Computed values

ScGa(BO3)2 (No. 148) by Boltzmann equation in r2SCAN -> coherence fraction κ_C/(κ_P + κ_C) at room temperature from r2SCAN BTE calculations 2.40 %, ratio of largest to smallest principal lattice thermal conductivity at room temperature from the phonon Boltzmann equation at the r²SCAN level 1.19, minimum over directions of the lattice thermal conductivity κ_l at room temperature from r2SCAN Boltzmann transport 12.77 W m-1 K-1, ⟨Γ/ω⟩ (phonon BTE, r2SCAN, 300 K) 1.14 %, mean κ_lat at room temperature obtained by solving the phonon Boltzmann equation with r2SCAN force constants 14.39 W m-1 K-1
wurtsalt ZnZrN2 (No. 156) by Boltzmann equation in r2SCAN -> coherence fraction κ_C/(κ_P + κ_C) at room temperature from r2SCAN BTE calculations 3.00 %, r2SCAN anisotropy ratio (max/min) of the lattice thermal conductivity κ_L at room temperature 1.12, minimum over directions of the r2SCAN lattice thermal conductivity (LTC) at room temperature 7.34 W m-1 K-1, mode-averaged phonon linewidth normalized by frequency at room temperature with the r2SCAN meta-GGA 3.4 %, mean κ_lat at room temperature obtained by solving the phonon Boltzmann equation with r2SCAN force constants 7.94 W m-1 K-1
CuMg2InSe4 (No. 8) by Boltzmann equation in r2SCAN+rVV10 -> coherence fraction κ_C/(κ_P + κ_C) at room temperature from r2SCAN BTE calculations 2.42 %, ratio of largest to smallest principal lattice thermal conductivity at room temperature from the phonon Boltzmann equation at the r²SCAN level 1.32, minimum over directions of the lattice thermal conductivity κ_l at room temperature from r2SCAN Boltzmann transport 3.43 W m-1 K-1, ⟨Γ/ω⟩ (phonon BTE, r2SCAN, 300 K) 2.35 %, mean κ_lat at room temperature obtained by solving the phonon Boltzmann equation with r2SCAN force constants 3.98 W m-1 K-1
defect chalcopyrite zinc aluminum telluride by Boltzmann equation in r2SCAN -> coherence fraction κ_C/(κ_P + κ_C) at room temperature from r2SCAN BTE calculations 0.59 %, ratio of largest to smallest principal lattice thermal conductivity at room temperature from the phonon Boltzmann equation at the r²SCAN level 1.09, minimum over directions of the lattice thermal conductivity κ_l at room temperature from r2SCAN Boltzmann transport 6.02 W m-1 K-1, ⟨Γ/ω⟩ (phonon BTE, r2SCAN, 300 K) 0.73 %, mean κ_lat at room temperature obtained by solving the phonon Boltzmann equation with r2SCAN force constants 6.21 W m-1 K-1, isotropically averaged lattice contribution to the thermal conductivity for a crystallite size of 20 nm at room temperature (DFT, r2SCAN) 1.6 W m-1 K-1
Mg2Ga2S5 (P-3m1) by Boltzmann equation in r2SCAN+rVV10 -> coherence fraction κ_C/(κ_P + κ_C) at room temperature from r2SCAN BTE calculations 1.84 %, ratio of largest to smallest principal lattice thermal conductivity at room temperature from the phonon Boltzmann equation at the r²SCAN level 9.48, minimum over directions of the lattice thermal conductivity κ_l at room temperature from r2SCAN Boltzmann transport 1.49 W m-1 K-1, ⟨Γ/ω⟩ (phonon BTE, r2SCAN, 300 K) 1.35 %, isotropically averaged lattice contribution to the thermal conductivity at room temperature (vdW-corrected r2SCAN) 9.91 W m-1 K-1
AgCdAlTe3 (No. 8) by Boltzmann equation in r2SCAN -> coherence fraction κ_C/(κ_P + κ_C) at room temperature from r2SCAN BTE calculations 3.17 %, ratio of largest to smallest principal lattice thermal conductivity at room temperature from the phonon Boltzmann equation at the r²SCAN level 1.27, minimum over directions of the lattice thermal conductivity κ_l at room temperature from r2SCAN Boltzmann transport 1.78 W m-1 K-1, ⟨Γ/ω⟩ (phonon BTE, r2SCAN, 300 K) 3.06 %, isotropic average of the lattice thermal conductivity at room temperature at the r2SCAN level 1.98 W m-1 K-1
K2SnSe3 (No. 2) by Boltzmann equation in r2SCAN+rVV10 -> coherence fraction κ_C/(κ_P + κ_C) at room temperature from r2SCAN BTE calculations 19.59 %, ratio of largest to smallest principal lattice thermal conductivity at room temperature from the phonon Boltzmann equation at the r²SCAN level 1.71, minimum over directions of the lattice thermal conductivity κ_l at room temperature from r2SCAN Boltzmann transport 0.47 W m-1 K-1, ⟨Γ/ω⟩ (phonon BTE, r2SCAN, 300 K) 4.99 %, mean κ_lat at room temperature obtained by solving the phonon Boltzmann equation with r2SCAN force constants 0.62 W m-1 K-1
neodymium aluminate (NdAlO3) (No. 167) by Boltzmann equation in r2SCAN -> coherence fraction κ_C/(κ_P + κ_C) at room temperature from r2SCAN BTE calculations 7.65 %, ratio of largest to smallest principal lattice thermal conductivity at room temperature from the phonon Boltzmann equation at the r²SCAN level 1.53, minimum over directions of the lattice thermal conductivity κ_l at room temperature from r2SCAN Boltzmann transport 6.64 W m-1 K-1, mode-averaged phonon linewidth normalized by frequency at room temperature with the r2SCAN meta-GGA 2.3 %, isotropic average of the lattice thermal conductivity at room temperature at the r2SCAN level 7.81 W m-1 K-1 [observed: thermal conductivity = 7.5 W/(m K) (295 K)]